Simulation summary

With SevenNet-0 (machine-learned potential), we obtain for NiCu2 (C2/m) (remark: without LO-TO splitting) an ω_max(Γ) of 249 cm-1.
Calculations on La7In intermetallic (Fm-3m) (+4.5% [110] uniaxial strain, lateral dimensions fixed) with HISS (remark: without LO-TO splitting) yield an ω_max(Γ) of 95 cm-1.
With PBEsol, we obtain for Al2Cu2PdPtTi2 (P-4m2) (remark: without LO-TO splitting) an ω_max(Γ) of 319 cm-1.
Calculations on cesium potassium telluride (CsKTe) (P4_2/mmc) with MACE-MPA-0 (machine-learned potential) (remark: without LO-TO splitting) yield an ω_max(Γ) of 99 cm-1.
Calculations on beryllium copper phosphide (BeCuP) (P6_3mc) with SevenNet-l3i5 (machine-learned potential) (remark: without LO-TO splitting) yield an ω_max(Γ) of 631 cm-1.
With r2SCAN, we obtain for ClCsO2 (Cmcm) (remark: without LO-TO splitting) an ω_max(Γ) of 831 cm-1.
Calculations on potassium lutetium gallium oxide (K2LuGaO4) (P2/m) (with the lattice vectors of K2LuInO4) with r2SCAN (remark: without LO-TO splitting) yield an ω_max(Γ) of 516 cm-1.
Calculations on Cl4GaSeTa (C2) with r2SCAN+rVV10 (remark: without LO-TO splitting) yield an ω_max(Γ) of 363 cm-1.
With LDA, we obtain for aluminum diboride (P6/mmm) (+1% [0001] uniaxial strain, lateral dimensions fixed) (remark: without LO-TO splitting) an ω_max(Γ) of 1006 cm-1. Measurements on unstrained AlB2 (hexagonal AlB2-type, P6/mmm) find a highest zone-centre phonon of 980 cm⁻¹ (Raman scattering).
With PBEsol, we obtain for HgS3TeZn3 (R3m) (under uniaxial strain of -0.8% in the [1-100] direction) (remark: doubtful: the cells may differ in a second way, such as a distortion that only some of them made, so their differences needn't come from the stated change; without LO-TO splitting) an ω_max(Γ) of 321 cm-1.
Calculations on barium iron bismuth oxide (Ba3FeBi2O9) (P-3m1) with HSE06 (remark: without LO-TO splitting) yield an ω_max(Γ) of 638 cm-1.
With PET-OMAD-S (machine-learned potential), we obtain for tantalum tetraboride (P6_3/mmc) (remark: without LO-TO splitting) an ω_max(Γ) of 926 cm-1.
With r2SCAN+rVV10, we obtain for PdSe3Te3Ti2 (R3) (remark: without LO-TO splitting) an ω_max(Γ) of 286 cm-1.
Calculations on Mo3S4SeTe (Cm) (at 6 GPa) with r2SCAN+D3(BJ) (remark: without LO-TO splitting) yield an ω_max(Γ) of 455 cm-1.
With r2SCAN, we obtain for Ba2OP2Sr2 (I4/mmm) (remark: without LO-TO splitting) an ω_max(Γ) of 341 cm-1.
With MACE-MPA-0 (machine-learned potential), we obtain for Hf3Fe2Ni (P4/mmm) (remark: without LO-TO splitting) an ω_max(Γ) of 197 cm-1.
With r2SCAN, we obtain for Ba4Hf3O10 (I4/mmm) (+1.5% shear strain between [100] and [001]) (remark: without LO-TO splitting) an ω_max(Γ) of 709 cm-1.
Calculations on magnesium zinc oxide (Mg4ZnO5) (I4/mmm) (-1.2% (001) biaxial strain) with PBEsol (remark: without LO-TO splitting) yield an ω_max(Γ) of 621 cm-1.
Calculations on indium gallium phosphide (In5Ga2P7) (I-4m2) with r2SCAN (remark: without LO-TO splitting) yield an ω_max(Γ) of 355 cm-1.
Calculations on strontium mercury indium germanide (SrHgIn2Ge) (I4mm) (-2.4% biaxial strain in (110), no Poisson relaxation) with HSE06 (remark: without LO-TO splitting) yield an ω_max(Γ) of 204 cm-1.
With HSE06, we obtain for barium silver tin sulfide (BaAg2SnS4) (I222) (remark: without LO-TO splitting) an ω_max(Γ) of 354 cm-1.
Calculations on AlGaSe3TeZn (P1) with PBEsol (remark: without LO-TO splitting) yield an ω_max(Γ) of 354 cm-1.
Calculations on Al3AsInP3 (Amm2) (at 2 GPa) with r2SCAN (remark: without LO-TO splitting) yield an ω_max(Γ) of 431 cm-1.
With r2SCAN, we obtain for strontium palladium arsenide (Sr3PdAs4) (Immm) (-1.2% (001) biaxial strain) (remark: without LO-TO splitting) an ω_max(Γ) of 241 cm-1.
Calculations on SrPt2Hg3 intermetallic (P6/mmm) (applied [0001]–[11-20] shear of +3.38%) with HSE06 (remark: without LO-TO splitting) yield an ω_max(Γ) of 165 cm-1.
With GFN1-xTB (tight binding), we obtain for SnGeSi4 (P3m1) (remark: without LO-TO splitting) an ω_max(Γ) of 473 cm-1.
With PBEsol, we obtain for Ta3MoW4 intermetallic (P4/mmm) (remark: without LO-TO splitting) an ω_max(Γ) of 255 cm-1.
Calculations on MnFeAl2 intermetallic (P4/mmm) with LDA (remark: without LO-TO splitting) yield an ω_max(Γ) of 362 cm-1.
Calculations on AgCuAl6 intermetallic (P4/mmm) with PET-MAD-S 1.6 (machine-learned potential) (remark: without LO-TO splitting) yield an ω_max(Γ) of 340 cm-1.
With MACE-MPA-0 (machine-learned potential), we obtain for Cd4SSe2Te (R3m) (-1% (10-10) biaxial strain) (remark: without LO-TO splitting) an ω_max(Γ) of 250 cm-1.
Calculations on SrAu2In intermetallic (R-3m) with SevenNet-0 (machine-learned potential) (remark: without LO-TO splitting) yield an ω_max(Γ) of 115 cm-1.
With BEEF-vdW, we obtain for CuSTeY (R-3m) (remark: without LO-TO splitting) an ω_max(Γ) of 285 cm-1.